BaSrF4 (R-3m) was studied in optB88-vdW, where its bulk elastic modulus equals 77 GPa.

Cu5Cl4Br (No. 139) was studied in GFN1-xTB (tight binding), where its bulk elastic modulus equals 80 GPa.

Pb2NI (No. 166) was studied in DFT (LDA), where its bulk elastic modulus equals 61 GPa.

In the lab, Mg2Sn (Fm-3m) shows a bulk modulus of 41.66 GPa (298 K, adiabatic). Within DFT-PBEsol, antifluorite Mg2Sn (Fm-3m) is found to have a bulk elastic modulus of 44 GPa.

Ba2ScTaO6 (No. 123) was studied in DFT-PBEsol, where its bulk elastic modulus equals 159 GPa.

In the lab, unstrained NiAl (Pm-3m) shows a bulk modulus of 158 GPa. Within SevenNet-0 (machine-learned potential), NiAl (No. 123) (on the lattice of TiAl) is found to have a bulk elastic modulus of 2 GPa.

Within PET-OMat-S (machine-learned potential), AuFeV2O7 (No. 5) is found to have a bulk elastic modulus of 75 GPa.

Within MACE-MPA-0 (machine-learned potential), LaYLu2O6 (P-3m1) is found to have a bulk elastic modulus of 139 GPa.

Within SevenNet-l3i5 (machine-learned potential), ScInO3 (R-3c) is found to have a bulk elastic modulus of 132 GPa.

MoCrNi2 (No. 123) was studied in SevenNet-0 (machine-learned potential), where its bulk elastic modulus equals 269 GPa.

Within PBEsol+D3, NaCsGeF6 (No. 216) is found to have a bulk elastic modulus of 36 GPa.

Within PET-OMat-S (machine-learned potential), Heusler LiAg2In (Fm-3m) is found to have a bulk elastic modulus of 58 GPa.

Within MACE-MPA-0+D3(BJ) (machine-learned potential), In2GaAlO6 (No. 146) is found to have a bulk elastic modulus of 174 GPa.

rock-salt ScP (Fm-3m) was studied in DFT-PBEsol, where its bulk elastic modulus equals 105 GPa.

Ba2HfNbO6 (No. 123) was studied in DFT-PBEsol, where its bulk elastic modulus equals 179 GPa.

Experimentally, CuAlO2 (R-3m) has a bulk modulus of 200 GPa (high-pressure X-ray diffraction). 2H-CuAlO2 was studied in DFT-PBEsol, where its bulk elastic modulus equals 182 GPa.

Within DFT-PBE, Sc2O2Se (I4/mmm) is found to have a bulk elastic modulus of 97 GPa.

AuTa (No. 123) was studied in CHGNet 0.3.0 (machine-learned potential), where its bulk elastic modulus equals 182 GPa.

In2AlN3 (No. 119) was studied in DFT-PBE, where its bulk elastic modulus equals 143 GPa.

In experiments on GeTe (R3m), the bulk modulus is 36.7 GPa (resonant ultrasound spectroscopy at room temperature). Within DFT (LDA), cubic GeTe (Fm-3m) is found to have a bulk elastic modulus of 58 GPa.

Measurements on ZrSiS (P4/nmm) find a bulk modulus of 141 GPa (tetragonal PbFCl-type, high-pressure synchrotron XRD). ZrSiS (No. 129) was studied in MACE-MPA-0 (machine-learned potential), where its bulk elastic modulus equals 144 GPa.

HgZnSSe (No. 25) was studied in DFT-PBE, where its bulk elastic modulus equals 54 GPa.

Within DFT-PBE, NbW2 (No. 69) is found to have a bulk elastic modulus of 257 GPa.

GeSi7 (No. 121) was studied in DFT-PBEsol, where its bulk elastic modulus equals 91 GPa.